| formula | symmetry | functional | remark | calculated electronic band gap [eV] | experiment |
|---|---|---|---|---|---|
| PtLa2Br2 | R-3m, no. 166 | r²SCAN+rVV10 | - | 0.0 | - |
| Cr3Fr2Se6 | C2/m, no. 12 | HSE | - | 0.0 | - |
| C7H7Cl5Ru | P-1 | HSE | - | 3.6 | - |
| LiTi3O6 | Cm | HSE | - | 1.3 | - |
| ZrO2 | C2/m, no. 12 | HSE | - | 5.7 | ZrO2 (P21/c): band gap = 5.5 eV |
| C13H15FN2O3 | P-1, no. 2 | HSE | - | 3.5 | - |
| NdLa2Tl3Te6 | C2/m, no. 12 | HSE | 4f levels left out | 1.2 | - |
| CdRhKH6 | P312, no. 149 | HSE | - | 3.3 | - |
| PuPdNiO6 | P-31c, no. 163 | r²SCAN+U | - | 0.6 | - |
| HgGdKTe3 | Cmcm, no. 63 | r²SCAN+rVV10 | - | 1.3 | - |
| PtBaGe2Si | I4mm, no. 107 | HSE | - | 0.0 | - |
| PdSbSe | P213 | HSE | - | 0.0 | PdSbSe (phase not stated): band gap = 0 eV (a metal, no gap) |
| GaAuAgSc | F-43m, no. 216 | r²SCAN | - | 0.0 | - |
| Mn2MgCsI8 | R-3, no. 148 | r²SCAN+U+rVV10 | - | 0.0 | - |
| Ta4BaO6 | P4/mmm, no. 123 | HSE | - | 0.0 | - |
| PdKF6 | R-3m, no. 166 | r²SCAN | - | 0.0 | - |
| ZnAuCu | I4mm, no. 107 | r²SCAN | - | 0.0 | - |
| V2Eu2BaO8 | R-3m, no. 166 | HSE | - | 1.8 | - |
| RbNa3Au2Sb2 | Pm | HSE | - | 0.8 | - |
| IrSF | P3m1, no. 156 | HSE | - | 2.2 | - |
| PtSeS | P3m1 | HSE | - | 0.6 | - |
| Ni2TaTe2Se | P2_1/m, no. 11 | HSE | - | 0.0 | - |
| KPr(SeO4)2 | P21/c | HSE | 4f levels left out | 5.9 | - |
| C13H13F2IN2 | P-1, no. 2 | HSE | - | 4.2 | - |
| Cl3AsF6 | P2_1/c, no. 14 | HSE | - | 3.9 | - |
| ZnAuY3 | Cmcm, no. 63 | r²SCAN | - | 0.0 | - |
| ordered Y3GeTe0.5Se1.5 | C2/m, no. 12 | HSE | - | 0.0 | - |
| Sn5GeTe7 | C2/m, no. 12 | r²SCAN+rVV10 | - | 0.0 | - |
| Ag5GaTe6 | C2/m | HSE | - | 0.0 | - |
| Ga | C2/m, no. 12 | r²SCAN | - | 0.0 | Ga (phase not stated): band gap = 0 eV (a metal, no gap) |
| CsAg2Hg2F7 | I4/mmm | HSE | - | 1.4 | - |
| NdCl3·6H2O | P2/c, no. 13 | r²SCAN+rVV10 | 4f levels left out | 6.0 | - |